1. tetragonal BaCaHf2O6 (P4/mmm): GGA-PBE atomic volume 14 Å³ per atom
2. pyrochlore Y2Hf2O7, at 4 GPa: GGA-PBEsol atomic volume 12 Å³ per atom
3. rhombohedral ZnCl2 (R-3m), at 1.5 GPa: PBE+D3(BJ) atomic volume 20 Å³ per atom [measured: ZnCl2 (P21/c) at ambient pressure: volume 25.33 Å³/atom (diffraction)]
4. ScAlN2 (P-6m2): r²SCAN atomic volume 12 Å³ per atom
5. orthorhombic CdZnAs4 (F222): r²SCAN atomic volume 23 Å³ per atom
6. InN (F-43m), +2% uniaxial strain along [111]: LDA atomic volume 15 Å³ per atom [measured: unstrained InN (P63mc): volume 15.39 Å³/atom (diffraction)]
7. rhombohedral RhPt (R-3m): PET-OMat-S (machine-learned potential) atomic volume 15 Å³ per atom
8. orthorhombic PdCuSn8 (C222), uniaxial strain ∥ [100]: +1.2%: GGA-PBE atomic volume 25 Å³ per atom
9. monoclinic AuPd2NiSi4 (Pm): GGA-PBEsol atomic volume 14 Å³ per atom
10. ZnGeN2 (P-6m2), at 4 GPa: PBE+D3(BJ) atomic volume 12 Å³ per atom [measured: ZnGeN2 (Pna21) at ambient pressure: volume 11.40 Å³/atom (diffraction)]
11. NaP (P4/mmm): SCAN atomic volume 17 Å³ per atom [measured: NaP (P212121): volume 21.60 Å³/atom (diffraction)]
12. orthorhombic H2SeO4 (P212121), uniaxial strain ∥ [010]: +1%: r2SCAN+D3(BJ) atomic volume 11 Å³ per atom [measured: unstrained H2SeO4 (P212121): volume 11.54 Å³/atom (diffraction)]
13. Pt2GeSi (P21/m): GGA-PBEsol atomic volume 16 Å³ per atom
14. orthorhombic Mn3Fe5 (Cmm2), at 6 GPa: GGA-PBEsol atomic volume 10 Å³ per atom
15. cubic CoPd (Pm-3m): MACE-MPA-0 (machine-learned potential) atomic volume 14 Å³ per atom
16. orthorhombic CuNiMnO4 (Cmcm): PBE+U atomic volume 11 Å³ per atom
17. monoclinic In2GaAl2P5 (Cm): LDA atomic volume 22 Å³ per atom
18. FePtNi2 (Fm-3m): GGA-PBE (remark: doubtful: a missing or small moment may come from starting with too little spin, or none) atomic volume 12 Å³ per atom
19. Ag5InAsO6 (P312): LDA atomic volume 13 Å³ per atom
20. Ca3HfCAs2 (P-6m2): r²SCAN atomic volume 24 Å³ per atom
21. tetragonal HfZr3O8 (P-4m2), +0.75% isotropic strain within the (001) plane: PET-OMat-S (machine-learned potential) atomic volume 12 Å³ per atom
22. rhombohedral CdHgSSe (R3m), uniaxial strain ∥ [0001]: +1.6%: Stillinger-Weber (force field) atomic volume 27 Å³ per atom
23. hexagonal WMo3S8 (P-6m2): rVV10 atomic volume 19 Å³ per atom
24. Co2NiSi6 (I4/mmm): GGA-PBE atomic volume 13 Å³ per atom